Computed values

Task: estimate the DFT (r2SCAN) result for Ni2P (I4/mcm, #140) (remark: doubtful).
Answer: cell length c 5.440 Å

Q: What does PET-MAD-S 1.6 (machine-learned potential) give for In4BSb5 (R-3m)?
A: The frequency of the lowest Γ-point optical mode (negative values denote imaginary frequencies) is -185.4 cm^-1.

Q: What does PBEsol0+SOC give for Rb2TiWN4 (I-4, #82) (remark: doubtful: the cell is unstable against strain in DFT)?
A: The single-crystal elastic constant C11 is 124.9 GPa, the single-crystal elastic constant C12 is 20.24 GPa, the single-crystal elastic constant C13 is 43.95 GPa, the single-crystal elastic constant C33 is 88.38 GPa and the single-crystal elastic constant C44 is -3.81 GPa.

Q: What does DFT (LDA) give for MgPbHg2Te4 (I-42m)?
A: The mean atomic volume is 35.9 A^3/atom.

Q: What does DFT-PBEsol give for LaYSi2O7 (C2/m, #12) (67% unlike-species pairs, C2 ordering)?
A: The energy measured from that of the C2 ordering with an unlike-pair fraction of 100% is 1.204 meV per atom.

Task: estimate the HSE06+D3(BJ) result for C11H17NO3 (P1, #1) (under uniaxial strain of +0.75% in the [001] direction) (remark: doubtful).
Answer: effective mass of electrons 4.25 m_e

Task: estimate the HSE06+D3 result for octafluoronaphthalene (C10F8).
Answer: cell length a 9.192 Å, unit-cell parameter b 6.156 Å, cell length c 8.877 Å, mass per unit volume 2.020 g/cm^3, nearest-neighbor distance averaged over all atoms 1.341 Å and conventional unit cell angle β 117.0 deg

Q: What does DFT-PBEsol give for La2NiCu (P4/mmm, #123)?
A: The mean atomic volume is 22.1 A^3/atom.

Task: estimate the DFT-PBEsol result for Sr2TiBiO6 (R-3, #148).
Answer: formation energy from the elements -2.53 eV per atom

When CaSiN2 (Pbca) is measured, the volume is 12.11 Å³/atom (150 K, diffraction).
Task: estimate the hybrid DFT (HSE06) result for CaSiN2 (I-42d, #122).
Answer: mean atomic volume 12.0 A^3/atom

Task: estimate the GLLB-SC result for Cd5HgSTe5 (Pmm2, #25).
Answer: effective mass of electrons 0.06 m_e

Q: What does hybrid DFT (HSE06) give for Ca3ScNSb2 (Immm, #71) (under uniaxial strain of +0.5% in the [010] direction)?
A: The mean atomic volume is 24.4 A^3/atom.

Q: What does hybrid DFT (HSE06) give for BeCd4S5 (I-4, #82) (biaxially strained by +1.5% in the (001) plane)?
A: The calculated bandgap energy is 2.53 eV.

Task: estimate the DFT-PBEsol result for Gd2Zn2Cu (C2/m, #12).
Answer: magnetic moment per atom 2.93 μB/atom

Task: estimate the SevenNet-0 (machine-learned potential) result for Mg2Ga (C2/m, #12).
Answer: energy relative to the P-62c phase 55.63 meV per atom

Q: What does hybrid DFT (HSE06) give for CoCuAl2 (I4/mmm, #139)?
A: The calculated bandgap energy is 0.00 eV.

Task: estimate the r2SCANh result for ScOI (C2/m, #12) (biaxially strained by -1% in the (100) plane).
Answer: calculated minimum direct band gap 3.206 eV

Q: What does hybrid DFT (HSE06) give for SrPb2Te3 (P-3m1, #164)?
A: The compression modulus is 39 GPa.

Task: estimate the vdW-DF-cx result for SrMoPO2 (P4/mmm, #123) (at 4 GPa).
Answer: density of states within about 0.2 eV of the Fermi energy 0.315 states/eV per atom

Task: estimate the MACE-MPA-0 (machine-learned potential) result for Ta6W5Al (Immm, #71).
Answer: Hill shear modulus 91.62 GPa, Young's modulus (Voigt–Reuss–Hill average) 247.6 GPa, polycrystalline Poisson's ratio ν (Hill average) 0.351, longitudinal sound speed in the polycrystalline material 4.899 km/s, transverse wave speed cT in a polycrystalline solid 2.347 km/s and elastic-constant Debye temperature TD 306.2 K

Task: estimate the PET-MAD-S 1.6 (machine-learned potential) result for Ba2HFBr2 (P-4m2, #115).
Answer: frequency of the lowest Γ-point optical mode (negative values denote imaginary frequencies) 73.91 cm^-1

Task: estimate the WC result for SrNiF4 (Cmcm) (on the lattice of SrHgF4).
Answer: largest on-site spin moment 1.742 Bohr magnetons

In the lab, AlSb (F-43m) shows a volume of 28.86 Å³/atom (diffraction).
Q: What does MACE-MPA-0 (machine-learned potential) give for AlSb?
A: The mean atomic volume is 29.9 A^3/atom.

Task: estimate the r2SCAN+rVV10 result for ordered WSe0.25Te1.75 (Pm, #6) (under uniaxial strain of +0.8% in the [100] direction).
Answer: effective mass of electrons 0.58 m_e